With r²SCAN, we obtain for β-cobalt an electronic density of states near the Fermi level (within about 0.4 eV) of 0.720 states/eV per atom, a spin polarization near the Fermi level of -64.76 % and a largest single-site spin moment (m_max) of 1.941 Bohr magnetons. In the lab, Co (cubic close-packed (fcc), nanocrystalline, Fm-3m) shows an ordered moment of 1.8 μB (film, 21.6 nm, for Co, 300 K, SQUID magnetometry). Calculations on the neutral point defect V_S (next to 5 Ga and 1 Sb) in Ga3S4Sb [I4/mmm, #139] (32-atom simulation cell) with PBE yield an electronic density of states near the Fermi level (within about 0.4 eV) of 0.253 states/eV per atom. Calculations on NbS2Se2W [P-6m2, #187] with LDA (remark: doubtful) yield an electronic density of states near the Fermi level (within about 0.4 eV) of 0.398 states/eV per atom. Calculations on Ta substituting for Mo in Mo3CP2 [R32] (16.7% Ta) with PBE yield an electronic density of states near the Fermi level (within about 0.4 eV) of 0.383 states/eV per atom. With r²SCAN, we obtain for the point defect Sn_Hf in ordered HfTa0.5Nb0.5N2 [P-6m2, #187] (substitution level 1/8) an electronic density of states near the Fermi level (within about 0.4 eV) of 0.332 states/eV per atom. Calculations on the point defect As_Ge (site 2 of 6) in ordered Sn0.25Si0.25Ge0.5 [Pm, #6] (16.7% As-doped) with LDA yield an electronic density of states near the Fermi level (within about 0.4 eV) of 0.208 states/eV per atom. Calculations on the point defect Zn_Co (site 3 of 3) in Co5Fe6Ni [Pmmm, #47] (20% Zn-doped) with r²SCAN yield an electronic density of states near the Fermi level (within about 0.4 eV) of 0.643 states/eV per atom, a spin polarization near the Fermi level of -57.29 %, a total magnetic moment per cell of 25.91 Bohr magnetons and a largest single-site spin moment (m_max) of 3.105 Bohr magnetons. Calculations on the neutral point defect B_i in PtRh [P4/mmm, #123] (32-atom simulation cell) with PBE yield an electronic density of states near the Fermi level (within about 0.4 eV) of 1.569 states/eV per atom.